Calculated properties

| compound | space group | case | theory | remark | result | expt. |
|---|---|---|---|---|---|---|
| NbBiLi2O6 | R-3, #148 | - | PBE | - | formation energy from the elements -1.8 eV per atom | - |
| ordered Mg0.375Zn0.625O | P3m1, #156 | P3m1 atomic arrangement with 25% mixed pairs | rigid-ion Morse (force field) | - | ΔE relative to the P3m1 ordered structure (12% unlike pairs) -0.129 meV atom⁻¹ | - |
| SnF2Br2 | Cmmm, #65 | - | r²SCAN+D3(BJ) | - | cell parameter a 4.178 Å; length of lattice vector b 15.82 Å; c-axis lattice parameter 4.175 Å; density 3.810 g/cm3; average distance from each atom to its closest neighbor 2.229 Å; shortest Sn–neighbor distance in the first coordination shell 2.087 Å | - |
| MoZrN2 | P-6m2, #187 | (0001) biaxial strain, ε = +0.5% | r2SCAN | - | V/N 13 A^3/atom | - |
| Sn3CdO4 | P4mm, #99 | keeping the MgSn3O4 lattice | rev-vdW-DF2 | - | average distance from each atom to its closest neighbor 2.219 Å; mean distance d_avg of the 4 nearest atoms from the Cd site 2.205 Å | - |
| Rb6SbPTe8 | Amm2 | - | PBE | - | formation energy from the elements -0.6 eV per atom | - |
| MgSn5O6 | P4mm | -1.5% biaxial strain in the (001) plane | r²SCAN+rVV10 | doubtful: the gap is so narrow that the bands may be inverted | hole eff. mass (directional harmonic avg.) 1.109 m0 | - |
| As3In2GaSe6Te3 | - | sheet, on the lattice of Sb3In2GaSe6Te3 | PBEsol | doubtful | EA 4.4 eV | - |
| Ag2Ni3Sn2 | Cm | -3% biaxial strain in the (010) plane | PBE | - | density of states N(E) averaged over approximately E_F ± 0.2 eV 0.589 states/eV per atom | - |
| WHfC | P3m1, #156 | - | PET-OMAD-S (machine-learned potential) | - | B_0 222 GPa | - |
| YKF2I2 | R3m, #160 | - | PBE+D3(BJ) | doubtful | ε_s 11 | - |
| SnW3SSe7 | P3m1, #156 | (0001) biaxial strain, ε = -2.4% | PBE+D3(BJ) | - | V/N 20 A^3/atom | - |
| PdCo3 | C2/m, #12 | - | MACE-MPA-0 (machine-learned potential) | - | B_0 181 GPa | - |
| Zn2CdS3 | Imm2, #44 | (100) biaxial strain, ε = +0.5% | PBEsol | - | V/N 21 A^3/atom | - |
| SnSe | - | sheet, -1% equibiaxial in-plane strain | WC | - | E_vac − E_VBM 4.2 eV | - |
| klockmannite CuSe | - | at a pressure of 10 GPa | PBE | - | V/N 19 A^3/atom | CuSe (P63/mmc) at ambient pressure: volume 19.31 Å³/atom (diffraction) |
| ReSnSe4 | P-6m2, #187 | - | r²SCAN+rVV10 | - | density of states N(E) averaged over approximately E_F ± 0.2 eV 0.453 states/eV per atom | - |
| Au | Im-3m | - | PBE | - | ⟨v_F⟩ 13.64 10⁵ m/s; elastic stiffness constant C11 136.2 GPa; elastic stiffness constant C12 146.4 GPa; elastic stiffness constant C44 60.11 GPa | - |
| MgZnSe2 | Cm | - | PBEsol | - | V/N 24 A^3/atom | - |
| Re2AuNaO8 | I-4, #82 | at a pressure of 1.5 GPa | PBEsol | - | CBM effective mass 0.72 m0 | - |
| PbGeSiN4 | Pm, #6 | - | PET-OMAD-S+D3(BJ) (machine-learned potential) | - | V/N 13 A^3/atom | - |
| WVS2Se2 | - | sheet | PBE | - | density of states N(E) averaged over approximately E_F ± 0.2 eV 0.349 states/eV per atom; spin polarization near E_F 5.91 %; highest spin magnetic moment among all atomic sites 0.478 μ_B | - |
| TaZr2C3 | P-3m1, #164 | - | MACE-MPA-0 (machine-learned potential) | - | formation energy from the elements -0.8 eV per atom | - |
| ScTi2La3O9 | P4/mmm, #123 | - | PBEsol | - | formation energy from the elements -3.3 eV per atom | - |
| Sn4C3Ge | P3m1, #156 | (11-20) biaxial strain, ε = -0.75% | PW91 | - | V/N 19 A^3/atom | - |
| NbHf3C4 | Pm-3m, #221 | at a pressure of 4 GPa | LDA | doubtful | Fermi-level density of states 0.198 states/eV per atom | - |
| ordered Sn0.5Ge0.5O2 | P321, #150 | at a pressure of 2 GPa | PET-OMAD-S (machine-learned potential) | - | V/N 19 A^3/atom | - |
| ordered SnS1.5Se0.5 | P3m1, #156 | - | PBE+D3(BJ) | - | formation energy from the elements -0.5 eV per atom | - |
| Ca3PI3 | Pm-3m, #221 | - | PBEsol+D3(BJ) | - | CBM effective mass 0.37 m0 | - |
| AgNa3H4O4 | Cm, #8 | -2.25% axial strain along [010] at fixed cross-section | HSE06@PBE | - | theoretical electronic band gap 2.8 eV | - |
| ZnCdMgO3 | P3m1, #156 | - | LDA | doubtful | hole eff. mass (directional harmonic avg.) 1.126 m0 | - |
| SnCs2As2 | Ibam, #72 | - | PBEsol+D3(BJ) | doubtful: it includes the strain energy of another functional's geometry | formation energy from the elements -0.4 eV per atom | - |